DFT results

In experiments on GeS2 (P42/nmc), a = 3.469, c = 10.975 Å (powder, Rietveld refinement). In experiments on GeS2 (phase not stated), the density is 2.9 g/cm³. GeS2 (space group P42/nmc) was studied in r²SCAN+D3(BJ), where its a-axis lattice constant equals 3.472 Å, its lattice constant c equals 10.99 Å, its D_calc equals 3.426 g cm⁻³ and its average nearest-neighbor distance equals 2.233 Å.

Within HSE, K2SrZn2S4 (space group C2/m) (remark: without LO-TO splitting) is found to have a highest optical phonon frequency at Γ of 324 cm⁻¹.

Within HSE, NbGaN2 (space group P3m1) is found to have a stiffness matrix element C44 of 17.59 GPa.

Within SCAN, ScPdGa (space group Cmcm) is found to have a calculated bandgap of 0.00 eV.